DFT results

crystal & symmetry & case & experimental value & theory & remark & result \\
\hline
Li2BiSbO6 & P4/m & - & - & PET-OMat-S (machine-learned potential) & - & lowest zone-centre optic mode frequency (negative when imaginary) -220.7 cm-1 \\
CrTaN$_{2}$ & P4/mmm & spin-unpolarized & - & GGA-PBE & - & N(E) within ~0.4 eV of E$_{F}$ 1.018 states/eV per atom; energy relative to the FM-initialized state 501.1 meV per Cr atom \\
TaSi$_{3}$C$_{4}$ & P3m1 & - & - & r²SCAN+rVV10 & - & N(E) within ~0.4 eV of E$_{F}$ 0.133 states/eV per atom \\
ordered Ba$_{0.5}$Sr$_{0.5}$Hf$_{0.5}$Ti$_{0.5}$O$_{3}$ & F$\bar{4}$3m & - & - & LAK & - & m$_{e}$* 0.76 m_e \\
ordered Sc$_{0.25}$In$_{0.25}$Al$_{0.5}$N & I$\bar{4}$ & -2.4% strain applied along the [001] axis & - & GGA-PBEsol & without LO-TO splitting & highest Γ-point phonon frequency 672 cm-1 \\
theta-Al2O3 & C2/m & +1% uniaxial strain along [010], other dimensions held & - & GGA-PBE & - & avg. NN distance r$_{NN}$ 1.807 Å; min. Al–1NN distance 1.773 Å; longest center-to-vertex distance in the Al coordination polyhedron 2.037 Å \\
SnMoS$_{4}$ & P$\bar{6}$m2 & (0001) biaxial strain, ε = +1% & - & LDA & - & total energy per atom referenced to zero strain 2.657 meV atom⁻¹; ⟨σ$_{∥}$⟩ (tension positive) 2.338 GPa \\
ordered Ga$_{0.5}$Al$_{0.5}$N & P4/mmm & - & - & LDA (VWN) & - & calculated band-gap energy 0.9 eV \\
Sn2CGe & P-4m2 & - & - & r²SCAN & - & N(E) within ~0.2 eV of E$_{F}$ 0.094 states/eV per atom \\
CdCl2-type NiCl2 & R-3m & -3% biaxial strain in the (0001) plane & unstrained NiCl2 (R-3m): band gap = 4.7 eV (single crystal, 100 K, photoconductivity) & LDA (VWN)+U & - & calculated band-gap energy 2.9 eV \\
ordered Sn$_{0.5}$Ge$_{0.5}$S$_{0.5}$Se$_{0.5}$ & P3m1 & - & - & GGA-PBE & - & mean atomic volume 27 Å3/atom \\
SnGeSi$_{4}$ & P3m1 & - & - & GFN1-xTB (tight binding) & - & elastic tensor component C$_{44}$ 27.50 GPa; ν$_{VRH}$ 0.309; calculated Vickers hardness (empirical relation) 4.780 GPa; v$_{L}$ (polycrystal) 5.699 km s⁻¹; v$_{t}$ (polycrystal) 2.998 km s⁻¹; θ$_{D}$^el 346.7 K \\
Sr2RuTaO6 & P4/mmm & +2.25% uniaxial strain along [110], other dimensions held & - & GGA-PBEsol & - & avg. NN distance r$_{NN}$ 2.119 Å; min. Sr–1NN distance 2.667 Å; longest center-to-vertex distance in the Sr coordination polyhedron 2.977 Å \\
Rb$_{2}$KMnF$_{6}$ & I4/mmm & - & - & PBE+U & - & formation energy per atom -3.0 eV per atom \\
Ge$_{5}$Si & P3m1 & (0001) biaxial strain, ε = -2% & - & GFN1-xTB (tight binding) & - & mean atomic volume 23 Å3/atom \\
MgZnO2 & Cmmm & started as Cmmm (form 1) & MgZnO2 (alloy, P63mc): band gap = 4.5 eV (film) & HSE & - & calculated minimum direct band gap 3.652 eV \\
ordered Mg$_{0.75}$Zn$_{0.25}$O & P4/mmm & - & - & MACE-MPA-0 (machine-learned potential) & - & θ$_{D}$^el 736.0 K \\
SnSi$_{2}$O$_{6}$ & C222 & - & - & GGA-PBEsol & - & unit cell dimension a 5.217 Å; b-axis lattice constant 9.534 Å; cell length c 5.869 Å; crystallographic density D$_{x}$ 3.081 g/cm³; avg. NN distance r$_{NN}$ 1.653 Å; min. O–1NN distance 1.615 Å \\
InS & - & ultrathin sheet & - & HSE06@PBE & - & calculated band-gap energy 2.4 eV \\
AuCu$_{2}$ & P$\bar{3}$m1 & -3% strain applied along the [0001] axis & - & rev-vdW-DF2 & doubtful & total energy per atom referenced to zero strain 7.113 meV atom⁻¹; σ$_{uniaxial}$ (tensile > 0) -4.794 GPa \\
FeCo3 & Cmmm & +2.4% biaxial strain in the (001) plane & - & MACE-MPA-0 (machine-learned potential) & - & mean atomic volume 12 Å3/atom \\
Li2SbNbO6 & R3 & - & - & GGA-PBE & - & mean atomic volume 11 Å3/atom \\
Tl$_{3}$TaSe$_{4}$ & I$\bar{4}$3m & - & - & HSE & - & calculated band-gap energy 3.0 eV \\
Pt$_{3}$NiGeSi$_{3}$ & Pm & +2% strain applied along the [100] axis & - & GGA-PBEsol & - & unit cell dimension a 5.599 Å; b-axis lattice constant 3.533 Å; cell length c 5.878 Å; crystallographic density D$_{x}$ 11.44 g/cm³; avg. NN distance r$_{NN}$ 2.384 Å; min. Ge–1NN distance 2.385 Å \\
LuMn4Al8 & I4/mmm & - & - & GGA-PBE & - & net spin moment 0.0 μB/atom \\
anti-CdCl2-type Cs$_{2}$O & - & under 1 GPa pressure & Cs2O (R-3m) at ambient pressure: volume = 33.10 Å³/atom (diffraction) & PBE+D3 & - & mean atomic volume 32 Å3/atom \\
Co$_{2}$ZrSi$_{6}$ & P$\bar{3}$m1 & (11$\bar{2}$0) biaxial strain, ε = +1% & - & GGA-PBE & - & calculated band-gap energy 0.0 eV \\
ordered CdS$_{0.25}$Se$_{0.75}$ & Cm & - & - & GGA-PBE & - & mean atomic volume 29 Å3/atom \\
CrOBr & - & sheet, -3% biaxial strain in its plane & - & PBE+U & - & m$_{e}$* 1.08 m_e \\
zinc blende HgO & - & - & HgO (Imm2): volume = 16.13 Å³/atom (diffraction) & MACE-MPA-0+D3(BJ) (machine-learned potential) & - & mean atomic volume 18 Å3/atom \\
Hf$_{4}$PtZn & C2/m & - & - & PBE+rVV10L & doubtful: it includes the strain energy of another functional's geometry & formation energy per atom -0.4 eV per atom \\
SrAg$_{4}$Sb$_{2}$ & R$\bar{3}$m & at the lattice parameters of SrAg$_{4}$Bi$_{2}$ & - & GGA-PBE & - & N(E) within ~0.2 eV of E$_{F}$ 0.116 states/eV per atom \\